formula; symmetry; system; experiment; functional; atomic volume [Å^3/atom]
zinc-blende HgSe; -; -; volume 27.98 Å³/atom (diffraction); OFR2; 29.1
CuAt; F-43m; -; -; LDA; 29.2
Ga2Si2O7; Fd-3m; -; -; r2SCAN0+SOC; 8.4
NiCu2Sn4; C2/m; +1% uniaxial strain along [001]; -; PBEsol; 18.6
triclinic VTaO5; P-1, no. 2; -; VTaO5 (Pnma): volume 16.19 Å³/atom (diffraction); PET-MAD-S 1.6 (machine-learned potential); 11.1
monoclinic Zr2HfY3P6; C2/m, no. 12; -; -; PBEsol; 19.6
tetragonal AlCu2Pt; P4/mmm, no. 123; -; -; BEEF-vdW; 13.6
cubic V4WNb; F-43m, no. 216; -; -; OFR2; 14.4
cubic CaHe2TiF6; Fm-3m, no. 225; -; -; PBEsol; 14.0
orthorhombic Mg2Ca2SiGe; Pmc2_1, no. 26; -; -; MACE-MPA-0 (machine-learned potential); 23.1
rhombohedral Pt2Nb3Mo3; R32, no. 155; -; -; TM; 16.2
monoclinic ZnSn2CdO4; Pm, no. 6; -; -; SCAN+rVV10; 15.1